Computed values

crystal  symmetry  system  observed  method  remark  result
potassium hexafluoroosmate(V)  R-3  -  volume 15.14 Å³/atom (diffraction)  DFT (PBEsol)  -  volume 15.0 Å³/atom
Au1 Cl4 Na5  C2/m  -  -  revTPSS  doubtful  hole mass (harmonic mean over directions) 0.933 m_e
BiNb2Te3  P-3m1  on the lattice of BiSb2Te3  -  HSE06+D3(BJ)  doubtful: a control may not isolate what it is meant to, or may not be quite as described  density of states within about 0.4 eV of the Fermi level 0.354 states/eV per atom
Ge1 O3 Ti1  P4mm  -  -  LAK  -  median energy of the optical transitions 6.821 eV
Cd3MgSSe3  P3m1  -  -  DFT (PBEsol)  -  volume 26.8 Å³/atom
Cl8 Ge3  F-43c  at 6 GPa  -  M05  -  theoretical smallest direct gap 5.863 eV
lithium orthothiostannate  I-42m  -  -  WC  without LO-TO splitting  top optical phonon 391 cm-1
C16H10ZnN4O2  P-1  at 6 GPa  -  HSE06+D3  -  theoretical smallest direct gap 3.117 eV
Au1 Ba2 Sb3 Zn2  P6_3/mmc  at 0.5 GPa  -  BEEF-vdW  -  theoretical band gap 0.00 eV
Al5 Ta1 W2  P4/mmm  -  -  hybrid DFT (HSE06)  -  density of states within about 0.2 eV of the Fermi level 0.429 states/eV per atom
Co1 Cu1 Ni1 Zr1  Pmmm  -  -  DFT (PBEsol)  -  density of states within about 0.2 eV of the Fermi level 0.255 states/eV per atom; mean Fermi velocity 2.965 10⁵ m/s; shear modulus (Hill average) 85.62 GPa; Young's modulus (Hill average) 222.2 GPa; Poisson's ratio (Hill average) 0.298; longitudinal speed of sound in a polycrystal 5.808 km/s
Ge1 In2 O6 Zn1  R3  -  -  hybrid DFT (HSE06)  -  energy of formation -1.64 eV/atom
Mn1 Ni1 O8 Te2  P-3m1  -  -  MS2  -  net moment 0.25 μB/atom
Au1 In3 Sc2  P3m1  -  -  DFT-LDA  -  theoretical band gap 0.00 eV
C1 Si1 Ti3  Cmcm  -  -  optPBE-vdW  -  volume 13.7 Å³/atom
Cd2 Hg3 Sn1 Te6  Cm  -  -  WC  doubtful: it includes the strain energy of another functional's geometry  energy of formation -0.21 eV/atom